DFT results

Ti4Ni3 (P6/mmm); DFT (r2SCAN); formation energy: -0.33 eV/atom
Ti4AlGeC2 (P-6m2); DFT (r2SCAN); density of states within about 0.2 eV of the Fermi level: 0.374 states/eV per atom
Pt₆Se (No. 166); GFN1-xTB (tight binding); shear modulus (Hill average): 20.66 GPa; Young's modulus (Hill average): 59.64 GPa; elastic constant C11: 211.6 GPa; elastic constant C12: 172.1 GPa; elastic constant C13: 141.7 GPa; elastic constant C33: 242.4 GPa
BaSn₆ (No. 63); DFT (PBEsol); formation energy: -0.24 eV/atom
Sr₂TiPtO₆ (No. 87); DFT (r2SCAN); calculated smallest direct gap: 1.287 eV
MnBO₃ (No. 167); PBEsol+SOC; magnetic moment: 0.80 μB/atom
LuTaO₄ (No. 36); PBE0; calculated band gap: 5.80 eV
Mn4GaSn (Cmmm); DFT (r2SCAN) (remark: doubtful: a missing or small moment may come from starting with too little spin, or none); formation energy: 0.44 eV/atom
defect chalcopyrite MnGa₂Se₄, udud magnetic order; DFT (r2SCAN); largest spin moment on one atom: 4.232 μB; energy relative to the parallel start: -6.045 meV per Mn atom [experiment: MnGa2Se4 (I-4): ordered moment 4.8 μB (for Mn, neutron powder diffraction at 4.2 and 3 K)]
Ca₂AuO₂I (No. 166); LAK; electron effective mass: 0.58 m_e
Pd₃Si₄ (No. 12), (001) plane strained biaxially by -1%; DFT (r2SCAN); calculated band gap: 0.00 eV
Mn₃PtPd₂ (No. 123); DFT (r2SCAN) (remark: not the ground state); calculated band gap: 0.00 eV
TiAu4 (I4/m), +0.5% uniaxial strain along [100]; HISS; volume: 16.8 Å³/atom
TaS2 (Pa-3); DFT (r2SCAN); calculated band gap: 0.00 eV
C₂₀H₁₀N₄O₂ (No. 2), at 3 GPa; HSE06+D3(BJ); calculated smallest direct gap: 1.729 eV; hole mass (harmonic mean over directions): 2.346 m_e
Ta₂O₅ (No. 12), (010) plane strained biaxially by -2.25%; DFT (r2SCAN); hole mass (harmonic mean over directions): 1.261 m_e; energy relative to the unstrained cell: 8.763 meV/atom; mean in-plane stress, positive in tension: -3.344 GPa